First-principles data

zinc telluride (F-43m, no. 216) by PBEsol -> V/N 28 Å3/atom [experiment: volume 28.22 Å³/atom (diffraction)]
β-Ge3N4 (P63/m) by PET-OMat-S (machine-learned potential) -> V/N 13 Å3/atom
K2SnGeCl6 (Pm), -0.75% biaxial strain in the (100) plane by PBEsol (remark: doubtful) -> hole conductivity effective mass (directional harmonic mean) 0.789 m_e
Al4P2AsSb (P-42m, no. 111) by GW (G₀W₀@PBEsol) -> calculated smallest direct gap 1.191 eV
LuScSi2O7 (C2, no. 5), +3.6% biaxial strain in the (100) plane, other dimensions held by PBEsol (remark: doubtful) -> hole conductivity effective mass (directional harmonic mean) 3.323 m_e
cadmium tin sulfide CdSnS2 (R3m, no. 160), +0.75% uniaxial strain along [1-100] by PBE+D3(BJ) -> unit cell dimension a 4.083 Å, c lattice constant 22.50 Å, density 4.552 g/cm3, mean nearest-neighbour distance 2.546 Å, d_min(Cd–first shell) 2.452 Å, maximum distance from Cd to its first-shell neighbors 2.453 Å
europium nickel germanide EuNi2Ge2 (I4/mmm, no. 139), -0.5% uniaxial strain along [110] by SevenNet-l3i5 (machine-learned potential) -> V/N 17 Å3/atom
V2BiO6 (P42/mnm) by PBE+U -> E_f -2.1 eV/atom
intermetallic ThZn2 (P6/mmm, no. 191) by PET-OMat-S (machine-learned potential) -> V/N 22 Å3/atom [experiment: volume 21.23 Å³/atom (diffraction)]
molybdenum nickel phosphide MoNiP (P-62m, no. 189) by LDA -> N(E) within ~0.2 eV of EF 0.747 states/eV per atom
K4AgAuSbAs (Cm, no. 8) by PBEsol -> calculated smallest direct gap 1.135 eV
intermetallic Zr3Ag (Pm-3m, no. 221), -1.5% biaxial strain in the (001) plane by MACE-MPA-0 (machine-learned potential) (remark: without LO-TO splitting) -> highest-frequency Γ mode without LO–TO splitting 180 cm⁻¹
tin zirconium selenide SnZrSe3 (R3m, no. 160) by PBE (remark: doubtful: it includes the strain energy of another functional's geometry) -> E_f -0.8 eV/atom
CsGeBrI2 (Cm, no. 8) by PBEsol (remark: without LO-TO splitting) -> highest-frequency Γ mode without LO–TO splitting 160 cm⁻¹
SiSn (P6_3/mmc, no. 194) by PBE -> V/N 23 Å3/atom
intermetallic Nb2CuCo (P4/mmm, no. 123) by PBE -> V/N 15 Å3/atom